Ga1 K1 O4 Sn1 in P63; HSE06@PBE; calculated minimum vertical band gap: 4.088 eV
Cs1 Fe1 S2 in Immm, +3% biaxial strain in the (001) plane; B3LYP; calculated minimum vertical band gap: 3.002 eV; maximum spin magnetic moment on a single atom: 3.497 μB
sodium indate (NaInO2) in R-3m, at 20 GPa; GLLB-SC; calculated minimum vertical band gap: 5.036 eV; vs measured: NaInO2 (rhombohedral delafossite, R-3m) at ambient pressure: band gap = 3.9 eV (powder, diffuse reflectance spectroscopy)
Ge5 Si1 in P-3m1, -3% biaxial strain in the (0001) plane; r2SCANh; calculated minimum vertical band gap: 1.057 eV
zinc oxide (ZnO) in P63mc; HSE06@PBE; calculated minimum vertical band gap: 2.388 eV; vs measured: ZnO (wurtzite, P63mc): band gap = 3.37 eV (bulk)
titanium orthosilicate (TiSiO4) in Cmmm; mBJ; calculated minimum vertical band gap: 2.263 eV
ordered Mg0.5Zn0.5O in R-3m, -2% uniaxial strain along [0001]; PBEsol+D3(BJ); calculated minimum vertical band gap: 3.255 eV; vs measured: Mg0.5Zn0.5O (alloy, P63mc): band gap = 4.5 eV (film)
Al2 As2 Ga1 P1 in P3m1, +0.75% uniaxial strain along [0001]; HSE06@PBE; calculated minimum vertical band gap: 2.000 eV
rutile hafnium oxide in P42/mnm; DFT (LDA); calculated minimum vertical band gap: 3.779 eV; vs measured: HfO2 (phase not stated): smallest direct gap = 5.9 eV
cotunnite-type SrH2 in Pnma, -1.2% biaxial strain in the (001) plane; HSE06@PBE; calculated minimum vertical band gap: 4.998 eV
Ba2ZnMoO6 in Fm-3m; hybrid DFT (HSE06); calculated minimum vertical band gap: 3.559 eV
Ca1 O4 Sn2 Zn1 in I4mm; PBE+D3(BJ); calculated minimum vertical band gap: 1.799 eV
Ba1 Hf1 O6 Pb1 Zr1 in Pmmm, -2% uniaxial strain along [010]; DFT-PBEsol; calculated minimum vertical band gap: 3.572 eV
Al1 Ga1 In2 N4 in P3m1; GW (G0W0@PBE); calculated minimum vertical band gap: 0.881 eV
titanium dioxide (TiO2) in P6222, +1.5% shear strain between [1-100] and [11-20]; hybrid DFT (HSE06); calculated minimum vertical band gap: 5.159 eV; vs measured: unstrained TiO2 (anatase, I41/amd): smallest direct gap = 3.5 eV
HfZr4O10 in I4/m, +1% biaxial strain in the (100) plane; hybrid DFT (HSE06); calculated minimum vertical band gap: 5.171 eV
Al5 N6 Sc1 in P3m1; DFT-PBE; calculated minimum vertical band gap: 3.069 eV
calcium titanate (CaTiO3) in P4mm; DFT-PBE; calculated minimum vertical band gap: 2.926 eV; vs measured: CaTiO3 (orthorhombic perovskite, Pnma): smallest direct gap = 3.5 eV (Gamma-Gamma, approximate)
ordered MoSe1.5Te0.5 in P3m1; hybrid DFT (HSE06); calculated minimum vertical band gap: 1.530 eV; vs measured: MoSe1.5Te0.5 (alloy, P63/mmc): optical gap = 1.42 eV (1 layer, photoluminescence peak)
As1 Bi1 Ca2 K2 in P4mm; LAK; calculated minimum vertical band gap: 1.312 eV
α-vanadium pentoxide, -3.6% biaxial strain in the (001) plane; B3LYP; calculated minimum vertical band gap: 4.074 eV; vs measured: unstrained V2O5 (Pmmn): smallest direct gap = 2.3 eV (powder, diffuse reflectance)
Cd4 Mg1 S6 Zn1 in P3m1, +2.4% biaxial strain in the (10-10) plane; HSE06@PBE; calculated minimum vertical band gap: 2.108 eV
Mo1 Se2 Te2 W1 in P-6m2, +1.5% biaxial strain in the (0001) plane, other dimensions held; B3PW91 (remark: doubtful: the step to a band edge, which was taken from another method's bands, may not hold here); calculated minimum vertical band gap: 0.977 eV
Ge5 Si7 in P3m1; HSEsol; calculated minimum vertical band gap: 0.957 eV
Al1 As1 In1 Sb1 in Pmm2; DFT-PBEsol; calculated minimum vertical band gap: 0.221 eV
β-Si3N4 in P63/m, started as P63; r2SCAN+D4; calculated minimum vertical band gap: 5.179 eV; vs measured: Si3N4 (cubic spinel, Fd-3m): band gap = 4.8 eV (powder, soft X-ray absorption and emission spectroscopy)
As1 Na1 Se1 Te1 in R3m, on the lattice of NaSbSeTe; HSE06@PBE; calculated minimum vertical band gap: 1.609 eV
Hg3 Mg1 S6 Zn2 in P3m1, -1.5% uniaxial strain along [0001]; HSE06@PBE; calculated minimum vertical band gap: 1.274 eV
MgCd4SSe4 in Imm2; DFT-PBEsol; calculated minimum vertical band gap: 0.831 eV
Hf5SiN8 in R-3m; DFT (LDA); calculated minimum vertical band gap: 1.132 eV
LiScF4 in R-3m, at 6 GPa; DFT-PBE; calculated minimum vertical band gap: 5.884 eV
Al1 Ga1 In2 O6 in P-6m2, +1% biaxial strain in the (0001) plane, other dimensions held; PBE0@PBE; calculated minimum vertical band gap: 4.006 eV